DFT results

* CuAg3O2 (R-3m): r²SCAN calculated widest band gap in the vicinity of the Fermi level 0.306 eV, calculated highest occupied to lowest unoccupied eigenvalue gap 0.306 eV
* TiO2 (I4/m): GW (G0W0 from r²SCAN) calculated widest band gap in the vicinity of the Fermi level 3.274 eV, calculated highest occupied to lowest unoccupied eigenvalue gap 3.274 eV [experiment: TiO2 (I41/amd): band gap 3.4 eV]
* ordered AlAs0.125Sb0.875 (P3m1): HSE06 calculated widest band gap in the vicinity of the Fermi level 0.912 eV, calculated highest occupied to lowest unoccupied eigenvalue gap 0.912 eV
* wurtz-stannite CdAg2GeS4, arsenic atom occupying a sulfur lattice site (site 2 of 3), 1 in 16: DD-RSH-CAM calculated widest band gap in the vicinity of the Fermi level 1.261 eV, calculated highest occupied to lowest unoccupied eigenvalue gap 1.261 eV, M_tot per cell 1 μB, largest single-site spin moment (m_max) 0.332 μB [experiment: undoped CdAg2GeS4 (orthorhombic): band gap 2.32 eV]
* Li3NbO4 (I-43m), Hf substituting for Nb, 1 in 4: HSEsol calculated widest band gap in the vicinity of the Fermi level 4.974 eV, calculated highest occupied to lowest unoccupied eigenvalue gap 0.000 eV, M_tot per cell 1 μB, largest single-site spin moment (m_max) 0.232 μB
* Sn2SSe3 (Pmn21), neutral S vacancy, 24-atom cell: r²SCAN+D3(BJ) calculated widest band gap in the vicinity of the Fermi level 0.283 eV, calculated highest occupied to lowest unoccupied eigenvalue gap 0.283 eV
* Al4GaIn2P7 (Cm), germanium atom occupying an aluminum lattice site (site 4 of 4), 1 in 8: r²SCAN calculated widest band gap in the vicinity of the Fermi level 1.427 eV, calculated highest occupied to lowest unoccupied eigenvalue gap 0.000 eV
* ordered In0.625Ga0.375Se0.5S0.5 (P1), neutral selenium vacancy (site 4 of 4), 32-atom cell: HSE06+D3(BJ) calculated widest band gap in the vicinity of the Fermi level 1.132 eV, calculated highest occupied to lowest unoccupied eigenvalue gap 1.132 eV